Calculated properties

When tetragonal Au3Cu [I4/mmm, tetragonal] is calculated with EAM (force field), the volume is 15.7 Å³ per atom. In the lab, Au3Cu (Pm-3m) shows a volume of 15.76 Å³/atom (diffraction). We ran MACE-MPA-0+D3(BJ) (machine-learned potential) on MgZnO2 [R3m] (+3.6% biaxial strain in the (10-10) plane) and found that its volume is 12.4 Å³ per atom. When tetragonal Ga2GeZr [P4/mmm, tetragonal] is calculated with DFT (LDA), the volume is 16.7 Å³ per atom. When tetragonal AlLa2 [P4/mmm, tetragonal] is calculated with AM05, the volume is 29.1 Å³ per atom. We ran DFT-r2SCAN on trigonal F6HgInMo [P312, trigonal] (remark: doubtful: two programs disagree under PBEsol) and found that its volume is 20.8 Å³ per atom. When rhombohedral In2O6TiZn [R3, rhombohedral] (-3% uniaxial strain along [0001]) is calculated with DFT-r2SCAN, the volume is 11.4 Å³ per atom. We ran DFT (LDA) on orthorhombic BIn2Ir2 [Immm, orthorhombic] and found that its volume is 15.4 Å³ per atom. When tetragonal AlNb2W [P4/mmm, tetragonal] is calculated with DFT-HSE06, the volume is 16.7 Å³ per atom.